Computed values

Compound, Symmetry, Case, experiment, Functional, Remark, Cell volume per atom [Å³/atom]
Al2InPSb2, Cm, -, -, DFT (PBEsol), -, 27.5
CaCsP, P4/nmm, -, -, MACE-MPA-0 (machine-learned potential), -, 34.0
Ag3Co4, R-3m, +1.5% uniaxial strain along [11-20], -, PET-OMat-S (machine-learned potential), -, 14.0
Nb8Ti, I4/mmm, -2.4% biaxial strain in the (100) plane, -, PET-OMat-S (machine-learned potential), -, 17.8
Mg2LuSbO6, C2/m, -, -, DFT (r2SCAN), -, 11.8
CaFeGe2Ru, I-4m2, -, -, PET-OMat-S (machine-learned potential), -, 17.7
CoFeMn8Zn2, I4/mmm, -, -, DFT (PBEsol), not the ground state; doubtful, 11.0
CeV2, P6/mmm, -, -, DFT (r2SCAN), -, 18.8
Li4FeN2 (lithium nitridoferrate(II)), Immm, -, -, DFT (PBEsol), doubtful: this method may have relaxed the cell to another structure than the given one, 11.8
Mg6O8Ti, Fm-3m, +1% uniaxial strain along [001], -, rigid-ion Morse (force field), -, 10.4
3C-SiC, F-43m, +1% biaxial strain in the (111) plane, unstrained SiC (F-43m): volume 10.35 Å³/atom (diffraction), PET-OMAD-S (machine-learned potential), -, 10.5
Cr2B, Fddd, -, Cr2B (I4/mcm): volume 9.67 Å³/atom (diffraction), hybrid DFT (HSE06), -, 9.1